We ran GGA-PBEsol on Al3 As1 N2 in I-4m2 and found that its formation energy is -0.84 eV/atom.

We ran GGA-PBEsol on yttrium tantalate in I-4m2 and found that its formation energy is -3.29 eV/atom. When YTaO4 (M' monoclinic, P2/c) is measured, the formation enthalpy is -2067 kJ/mol (powder, 298 K, oxide melt solution calorimetry with literature oxide enthalpies).

We ran GGA-PBEsol on Cu3 Li1 in Pm-3m and found that its formation energy is -0.01 eV/atom.

When Ag1 Br4 Cu3 in Pm-3m is calculated with GGA-PBEsol, the formation energy is -0.20 eV/atom.

We ran r²SCAN on Au1 In1 Pd1 Sn1 in P3m1 and found that its formation energy is -0.37 eV/atom.

We ran WC on RuCu2Al in F-43m and found that its formation energy is -0.18 eV/atom.

We ran GGA-PBE on B3N2P in I-4m2 and found that its formation energy is -0.49 eV/atom.

We ran GGA-PBEsol on SrSi2 in P-3m1 and found that its formation energy is -0.42 eV/atom. As measured, SrSi2 (I41/amd) has a formation enthalpy of -120.9 kJ/mol (298 K, Knudsen effusion mass spectrometry and weight loss).

We ran r²SCAN on Ag1 Al1 Si1 in P4/nmm and found that its formation energy is 0.20 eV/atom.

When Ca2 P2 Zn1 in I4/mmm is calculated with GGA-PBEsol, the formation energy is -0.84 eV/atom.

We ran r²SCAN on Ag1 Au1 Sn1 in R3m and found that its formation energy is 0.08 eV/atom.

When B1 Ga1 P1 Sb1 in P3m1 is calculated with MACE-MPA-0 (machine-learned potential), the formation energy is 0.00 eV/atom.

We ran r2SCAN+rVV10 on B4 N3 P1 in Cm (remark: doubtful: it includes the strain energy of another functional's geometry) and found that its formation energy is -0.68 eV/atom.

When As1 In1 N1 V1 in R3m is calculated with DFT-LDA (remark: doubtful: it includes the strain energy of another functional's geometry), the formation energy is -0.30 eV/atom.

We ran r²SCAN on Ta1 Ti2 W1 in F-43m (remark: doubtful) and found that its formation energy is -0.01 eV/atom.

When Mo2 Ta1 Ti1 in P4mm is calculated with AM05, the formation energy is -0.08 eV/atom.

We ran GGA-PBEsol on Cr1 Pb2 in P6_222 and found that its formation energy is 0.59 eV/atom.

When ZrPtGe in F-43m is calculated with SCAN, the formation energy is -1.34 eV/atom.

We ran GGA-PBE on Au1 La1 Sn1 in P6_3mc and found that its formation energy is -0.88 eV/atom.

We ran GGA-PBE on N3 Nb1 Ta2 in P-62m and found that its formation energy is -1.17 eV/atom.

We ran BLYP on Au1 Pd2 Sb1 Sn1 in P3m1 and found that its formation energy is -0.23 eV/atom.

When Al1 Ga1 P2 in P3m1 is calculated with GGA-PBEsol, the formation energy is -0.48 eV/atom.

When C1 Hf1 N2 Zr2 in P-3m1 is calculated with SevenNet-0 (machine-learned potential), the formation energy is -1.51 eV/atom.

When NbTaRuC in P-6m2 is calculated with r²SCAN, the formation energy is -0.46 eV/atom.